crystal & space group & system & functional & remark & result & measured \\
\hline
In3Al2PSb4 & C2 & under biaxial strain of +3% in the (001) plane & DFT-PBEsol & - & atomic volume 31 Å^3/atom & - \\
Mo3Se2Te4 & P3m1 & - & SCAN & - & theoretical direct gap Eg,dir 0.360 eV & - \\
MgHf2Pt4Zn & R-3m & under uniaxial strain of -1.2% in the [0001] direction & rev-vdW-DF2 & - & density of electronic states g(E) within roughly 0.2 eV on either side of the Fermi level 0.487 states/eV per atom & - \\
27H-SiC & P3m1 & +0.5% uniaxial strain along [11-20] & r2SCAN+D4 & - & atomic volume 10 Å^3/atom & unstrained SiC (R3m): volume 10.33 Å³/atom (diffraction) \\
CaBaTi2O6 & P4mm & - & r2SCAN0 & - & theoretical electronic band gap 4.4 eV & - \\
Sc2S2Se & Immm & +4.5% shear, axes [001] and [100] & DFT-PBEsol & doubtful & electron effective mass 0.42 m_e & - \\
BaCu2SnGe & I4mm & +2.4% biaxial strain in (001), no Poisson relaxation & DFT-PBEsol & - & density of electronic states g(E) within roughly 0.2 eV on either side of the Fermi level 0.426 states/eV per atom; strain-induced change in total energy 11.84 meV/atom; avg. in-plane stress (+ = tension) 3.507 GPa & - \\
Y3CoZn2 & P4/mmm & at 3 GPa & AM05 & doubtful: the average over energy may be far from the value at the Fermi level itself, and can even change the other way & density of electronic states g(E) within roughly 0.2 eV on either side of the Fermi level 0.813 states/eV per atom & - \\